{"formula": "Zr₃PdPt₂Zn₃In₃", "sg": "Imm2, #44", "case": "at 10 GPa", "xc": "PET-OMAD-S (machine-learned potential)", "remark": "without LO-TO splitting", "highest optical phonon frequency at Γ [cm-1]": 232}
{"formula": "NbRh₃In₂", "sg": "P4/mmm, #123", "xc": "SevenNet-0 (machine-learned potential)", "remark": "doubtful: it relaxed to a cell whose proportions differ from the given one's by over 8%", "C44 [GPa]": 50.07, "Poisson's ratio (Voigt–Reuss–Hill average)": 0.431, "isotropic aggregate VP [km s⁻¹]": 4.188, "transverse sound velocity vt of the polycrystalline aggregate [km s⁻¹]": 1.458, "Debye temperature ΘD from the average sound velocity [K]": 192.3}
{"formula": "NbCd₃", "sg": "Pm3̄m, #221", "xc": "DFT-r2SCAN", "enthalpy of formation [eV per atom]": 0.12}
{"formula": "trigonal selenium", "case": "+1.5% uniaxial strain along [1-100]", "xc": "MACE-MPA-0+D3(BJ) (machine-learned potential)", "frequency of the lowest Γ-point optical mode (negative values denote imaginary frequencies) [cm-1]": 83.30}
{"formula": "Y₃Ni₂Ag", "sg": "P4/mmm, #123", "xc": "SCAN", "DOS near EF (about ±0.2 eV) [states/eV per atom]": 0.712}
{"formula": "Hf₃Ti₃MoW₂Cu₃", "sg": "Imm2, #44", "xc": "DFT-r2SCAN", "DOS near EF (about ±0.4 eV) [states/eV per atom]": 0.705, "max. Γ phonon freq. (computed cell) [cm-1]": 250.4, "mixing energy relative to HfTiMoCu and HfTiWCu in the F4̄3m structure [meV atom⁻¹]": -1.13}
{"formula": "MnFe₃", "sg": "Pm3̄m, #221", "xc": "DFT-PBEsol", "remark": "doubtful", "K0 [GPa]": 320}
{"formula": "In₃Ga₂P₄As", "sg": "Imm2, #44", "case": "-1.5% biaxial strain in the (001) plane", "xc": "SevenNet-0 (machine-learned potential)", "remark": "without LO-TO splitting", "highest optical phonon frequency at Γ [cm-1]": 329}
{"formula": "TaTi2W2Mo", "sg": "Amm2", "xc": "DFT-PBEsol", "electron-phonon resistivity at 300 K [μΩ cm]": 20.6}
{"formula": "VPd3", "sg": "Pm-3m", "case": "+2.4% biaxial strain in the (111) plane", "observed": "unstrained VPd3 (I4/mmm): volume 14.34 Å³/atom (diffraction)", "xc": "MEAM (force field)", "remark": "not the ground state", "average volume per atom [A^3/atom]": 14.8}
{"formula": "ZnSeO4", "sg": "I41/a", "observed": "ZnSeO4 (phase not stated): formation enthalpy -1.16 eV/atom", "xc": "rVV10", "enthalpy of formation [eV per atom]": -0.93}
{"formula": "K₂MgTiTe₄", "sg": "I4̄2m, #121", "xc": "B3PW91", "average volume per atom [A^3/atom]": 34.7}
{"formula": "TaHfMo₂P₄", "sg": "Amm2, #38", "xc": "AM05", "DOS near EF (about ±0.2 eV) [states/eV per atom]": 0.302}
{"formula": "Zr₂O", "sg": "Pnnm, #58", "xc": "DFT-PBEsol", "average volume per atom [A^3/atom]": 15.4}
{"formula": "VHfS₃Se", "sg": "P3m1, #156", "xc": "LDA (VWN)", "DOS near EF (about ±0.2 eV) [states/eV per atom]": 0.337, "electron spin polarization in an energy window around EF [%]": 75.75, "highest spin moment of any atom [μB]": 1.065}
{"formula": "Pb₆HgSe₇", "sg": "I4/mmm, #139", "xc": "SevenNet-0 (machine-learned potential)", "enthalpy of formation [eV per atom]": -0.49}
{"formula": "MgB2C2", "sg": "Pnnm", "case": "+5.4% shear strain between [010] and [001]", "xc": "r2SCAN+D3(BJ)-ATM", "frequency of the lowest Γ-point optical mode (negative values denote imaginary frequencies) [cm-1]": 152.8, "average high-frequency dielectric constant": 7.728, "zero-frequency electronic refractive index (directional average)": 2.780}
{"formula": "C2F6S", "sg": "P21/m", "case": "at 1 GPa", "xc": "HSE06+D3(BJ)", "remark": "without LO-TO splitting", "highest optical phonon frequency at Γ [cm-1]": 1884}
{"formula": "CdHg₂Se₂Te", "sg": "Cmc2₁, #36", "xc": "Stillinger-Weber (force field)", "frequency of the lowest Γ-point optical mode (negative values denote imaginary frequencies) [cm-1]": 47.73}
{"formula": "FeS", "sg": "P4/nmm", "case": "+2% uniaxial strain along [100], other dimensions held", "xc": "PBEsol+DMFT", "highest long-lived on-site d-electron moment in the paramagnetic (PM) phase [μB]": 0.289, "instantaneous d-shell moment (maximum over sites) [μB]": 1.819, "m*/m_band": 1.442}
{"formula": "MgZnCd₅Te₇", "sg": "Cm, #8", "xc": "PBEsol+D3(BJ)", "computed bandgap [eV]": 0.91}
{"formula": "MgTiIrIn", "sg": "F4̄3m, #216", "xc": "PET-OMat-S (machine-learned potential)", "frequency of the lowest Γ-point optical mode (negative values denote imaginary frequencies) [cm-1]": 133.2}
{"formula": "BeZn3Se2Te2", "sg": "Pmm2", "case": "at 3 GPa", "xc": "SCAN", "computed lowest direct bandgap [eV]": 1.897}
{"formula": "NbMo₂AlC₂", "sg": "P6₃/mmc, #194", "xc": "DFT-PBEsol", "frequency of the lowest Γ-point optical mode (negative values denote imaginary frequencies) [cm-1]": 57.88, "basal-plane ρe-ph at room temperature [μΩ cm]": 29.04, "e-ph resistivity at room temperature (I ∥ c) [μΩ cm]": 74.62, "dimensionless electron–phonon coupling λel-ph": 0.586, "mean free path of electrons at room temperature [nm]": 3.501}